MACE-MPA-0 (machine-learned potential) gives VPb$_{2}$ (space group No. 180) (remark: not the ground state; doubtful: it relaxed to a cell whose proportions differ from the given one's by over 8%; without LO-TO splitting) a maximum zone-center phonon frequency (no LO-TO splitting) of 119 cm-1. vdW-DF-cx predicts that Co$_{2}$Ag (space group No. 139) (remark: without LO-TO splitting) has a maximum zone-center phonon frequency (no LO-TO splitting) of 276 cm-1. MACE-MPA-0 (machine-learned potential) gives Ni$_{4}$Cu$_{3}$In$_{3}$ (space group No. 10) (remark: without LO-TO splitting) a maximum zone-center phonon frequency (no LO-TO splitting) of 240 cm-1. PET-OMat-S (machine-learned potential) predicts that Hf$_{3}$Zr$_{3}$FeSb$_{2}$ (space group No. 189) (remark: without LO-TO splitting) has a maximum zone-center phonon frequency (no LO-TO splitting) of 198 cm-1. CHGNet 0.3.0 (machine-learned potential) predicts that NaLuCo$_{4}$O$_{8}$ (space group No. 216) (remark: without LO-TO splitting) has a maximum zone-center phonon frequency (no LO-TO splitting) of 687 cm-1. PET-OMAD-S (machine-learned potential) gives ordered AlP$_{0.5}$As$_{0.5}$ (space group No. 160) (remark: without LO-TO splitting) a maximum zone-center phonon frequency (no LO-TO splitting) of 413 cm-1. GGA-PBEsol gives Hf$_{4}$WMn$_{5}$ (space group No. 123) (remark: without LO-TO splitting) a maximum zone-center phonon frequency (no LO-TO splitting) of 293 cm-1. PET-OMAD-S (machine-learned potential) predicts that Cu$_{9}$In$_{4}$ (space group No. 215) (remark: without LO-TO splitting) has a maximum zone-center phonon frequency (no LO-TO splitting) of 227 cm-1. PET-OMat-S (machine-learned potential) predicts that AgCrRh$_{2}$ (space group No. 123) (remark: without LO-TO splitting) has a maximum zone-center phonon frequency (no LO-TO splitting) of 259 cm-1. MACE-MPA-0 (machine-learned potential) predicts that Ti$_{4}$CoPd (space group No. 123) (remark: without LO-TO splitting) has a maximum zone-center phonon frequency (no LO-TO splitting) of 317 cm-1. SevenNet-0 (machine-learned potential) gives PdPt$_{2}$Sb$_{2}$ (space group No. 166) (remark: without LO-TO splitting) a maximum zone-center phonon frequency (no LO-TO splitting) of 146 cm-1. SevenNet-l3i5 (machine-learned potential) predicts that Ni$_{2}$CoAl$_{5}$ (space group No. 44) (remark: without LO-TO splitting) has a maximum zone-center phonon frequency (no LO-TO splitting) of 434 cm-1. MACE-MPA-0 (machine-learned potential) predicts that Mg$_{2}$Hg$_{3}$Se$_{4}$Te (space group No. 44) (remark: without LO-TO splitting) has a maximum zone-center phonon frequency (no LO-TO splitting) of 264 cm-1. PET-OMat-S (machine-learned potential) predicts that HfWV$_{2}$C$_{4}$ (space group No. 12) (remark: without LO-TO splitting) has a maximum zone-center phonon frequency (no LO-TO splitting) of 679 cm-1. PET-MAD-S 1.6 (machine-learned potential) gives LiLuH$_{4}$ (space group No. 88) (remark: without LO-TO splitting) a maximum zone-center phonon frequency (no LO-TO splitting) of 1403 cm-1. PET-OMAD-S+D3(BJ) (machine-learned potential) predicts that C$_{4}$Te$_{6}$ (space group No. 14) (pressurized to 4 GPa) (remark: without LO-TO splitting) has a maximum zone-center phonon frequency (no LO-TO splitting) of 1482 cm-1. PET-MAD-S 1.6 (machine-learned potential) predicts that AgCuIn (space group No. 139) (remark: without LO-TO splitting) has a maximum zone-center phonon frequency (no LO-TO splitting) of 174 cm-1. GGA-PBEsol predicts that SrIrCo (space group No. 74) (remark: without LO-TO splitting) has a maximum zone-center phonon frequency (no LO-TO splitting) of 204 cm-1. MACE-MPA-0 (machine-learned potential) predicts that LaMn2Sn2 (space group I4/mmm) (remark: not the ground state; without LO-TO splitting) has a maximum zone-center phonon frequency (no LO-TO splitting) of 184 cm-1. MEAM (force field) predicts that Mo$_{3}$Pt$_{5}$ (space group No. 65) (remark: doubtful: it relaxed to a cell whose proportions differ from the given one's by over 8%; without LO-TO splitting) has a maximum zone-center phonon frequency (no LO-TO splitting) of 314 cm-1. HSE06 hybrid DFT gives TaCo$_{2}$Al$_{5}$ (space group No. 139) (remark: without LO-TO splitting) a maximum zone-center phonon frequency (no LO-TO splitting) of 401 cm-1. MEAM (force field) gives MnFe$_{5}$Ni (space group No. 160) (remark: without LO-TO splitting) a maximum zone-center phonon frequency (no LO-TO splitting) of 258 cm-1. PET-OMat-S+D3(BJ) (machine-learned potential) predicts that CClN (space group Pmmn) (at 4.5 GPa) (remark: without LO-TO splitting) has a maximum zone-center phonon frequency (no LO-TO splitting) of 2260 cm-1. In experiments on CClN (Pmmn) at ambient pressure, the highest zone-centre phonon is 2210 cm⁻¹ (polycrystal, 78 K, Raman). GGA-PBEsol gives Hf$_{2}$Cr (space group No. 12) (remark: without LO-TO splitting) a maximum zone-center phonon frequency (no LO-TO splitting) of 256 cm-1. HSE06 hybrid DFT predicts that Ag$_{2}$B (space group No. 194) (remark: without LO-TO splitting) has a maximum zone-center phonon frequency (no LO-TO splitting) of 433 cm-1. MACE-MPA-0 (machine-learned potential) predicts that CoCuNi4Al8 (space group P2/m) (remark: without LO-TO splitting) has a maximum zone-center phonon frequency (no LO-TO splitting) of 351 cm-1. MACE-MPA-0 (machine-learned potential) gives YScAl$_{2}$N$_{4}$ (space group No. 119) (remark: without LO-TO splitting) a maximum zone-center phonon frequency (no LO-TO splitting) of 640 cm-1. PET-OMAD-S (machine-learned potential) predicts that Sc$_{4}$IrAg$_{2}$Zn (space group No. 166) (remark: without LO-TO splitting) has a maximum zone-center phonon frequency (no LO-TO splitting) of 243 cm-1. MACE-MPA-0 (machine-learned potential) predicts that Nb$_{3}$Mo$_{13}$ (space group No. 38) (remark: without LO-TO splitting) has a maximum zone-center phonon frequency (no LO-TO splitting) of 256 cm-1. PET-MAD-S 1.6 (machine-learned potential) gives Si$_{3}$As$_{4}$ (space group No. 215) (uniaxial [111] strain of -1.5%) (remark: without LO-TO splitting) a maximum zone-center phonon frequency (no LO-TO splitting) of 439 cm-1. PET-OMat-S (machine-learned potential) gives Ag$_{2}$TiS$_{3}$ (space group No. 36) (remark: without LO-TO splitting) a maximum zone-center phonon frequency (no LO-TO splitting) of 423 cm-1. SevenNet-l3i5 (machine-learned potential) gives AgCu$_{2}$SbSe$_{4}$ (space group No. 121) (remark: without LO-TO splitting) a maximum zone-center phonon frequency (no LO-TO splitting) of 197 cm-1.